Calculated properties

When monoclinic Mg2(CO3)F2 [C2/c] is calculated with r2SCAN+U, the magnetic moment per atom is 0.00 Bohr magnetons per atom.
When LaNiInRuO6 [C2] is calculated with r2SCAN+U, the magnetic moment per atom is 0.00 Bohr magnetons per atom.
When tetragonal intermetallic MnCu [P4/nmm] is calculated with r2SCAN, the formation energy per atom is -0.06 eV atom⁻¹.
When LaAl [Pm-3m] is calculated with r2SCAN, the V/N is 27.7 Å³/atom.
When triclinic zirconium molybdenum oxide (Zr2MoO7) [P-1] is calculated with r2SCAN+rVV10, the V/N is 12.6 Å³/atom.
We ran r2SCAN+rVV10 on rhombohedral Sb3Te5 [R-3m] and found that its theoretical density is 6.52 g/cm^3, its energy relative to competing phases is 59 meV per atom, its cohesive energy Ec is 2.67 eV atom⁻¹ and its N(EF) is 0.54 per eV per atom.
We ran r2SCAN on a (100) slab of cubic cesium arsenide (Cs3As7) [F-43m] and found that its surface energy is 0.01 J/m².
We ran r2SCAN on BaNi2Al [Cmme] (no spin) and found that its theoretical density is 4.68 g/cm^3, its cohesive energy Ec is 4.07 eV atom⁻¹ and its N(EF) is 0.625 per eV per atom.
We ran r2SCAN on orthorhombic zirconium rhenium boride (ZrReB4) [Cmmm] and found that its theoretical density is 9.13 g/cm^3, its energy relative to competing phases is 162 meV per atom, its cohesive energy Ec is 6.89 eV atom⁻¹ and its N(EF) is 0.23 per eV per atom.
We ran r2SCAN+rVV10 on triclinic TiO2(CO2) [P-1] and found that its formation energy per atom is -2.35 eV atom⁻¹.
We ran r2SCAN on a (30-31) slab of hexagonal nickel gallium silicide (Ni3GaSi2) [P6/mmm] (ISPIN = 1) and found that its work function Φ is 4.93 eV.
When rhombohedral BiFeO3 is calculated with r2SCAN+U, the bulk elastic modulus is 112 GPa. In the lab, it shows a bulk modulus of 100 GPa (powder, synchrotron XRD in a diamond anvil cell at room temperature).
We ran r2SCAN+rVV10 on triclinic calcium aluminum carbide (CaAlC2) [P-1] and found that its V/N is 13.1 Å³/atom.
We ran HSE06 on orthorhombic Be15SiB2C6 [Imm2] and found that its computed band gap Eg is 0.79 eV.
When hexagonal titanium germanide (Ti6Ge) [P-6m2] is calculated with r2SCAN, the theoretical density is 5.17 g/cm^3, the energy relative to competing phases is 36 meV per atom, the cohesive energy Ec is 4.82 eV atom⁻¹ and the N(EF) is 0.48 per eV per atom.
When tetragonal manganese cobalt silicide (MnCo4Si3) [P4/mmm] is calculated with r2SCAN, the bulk elastic modulus is 237 GPa.
We ran r2SCAN+rVV10 on TlSbTe2 [R-3m] and found that its formation energy per atom is -0.24 eV atom⁻¹.
When monoclinic YC3N5 [P2/m] is calculated with r2SCAN+rVV10, the V/N is 13.7 Å³/atom.
We ran r2SCAN on cubic cobalt sulfide (Co3S4) [Fd-3m] and found that its magnetic moment per atom is 0.00 Bohr magnetons per atom.
When Fe3Sb2O7Br [R3m] is calculated with r2SCAN+U+rVV10, by a search for non-collinear orders, the net moment μ_net with unconstrained spin directions is 0.00 μB per formula unit.
We ran r2SCAN on orthorhombic calcium titanium oxide (Ca3TiO5) [Immm] (ISPIN = 1) and found that its V/N is 12.9 Å³/atom.
We ran r2SCAN+rVV10 on monoclinic As4Te4(10-1) surface [P2_1/c] and found that its surface energy is 0.22 J/m².
When simple cubic Bi (ISPIN = 1) is calculated with r2SCAN+rVV10, the theoretical density is 10.27 g/cm^3, the cohesive energy Ec is 2.49 eV atom⁻¹ and the N(EF) is 0.533 per eV per atom. In the lab, Bi (A7, R-3m) shows a density of 9.8 g/cm³ (293 K). In the lab, Bi (R-3m) shows a cohesive energy of 2.16 eV per atom.
We ran r2SCAN on TiMoPt2 [P4/nmm] and found that its V/N is 15.5 Å³/atom.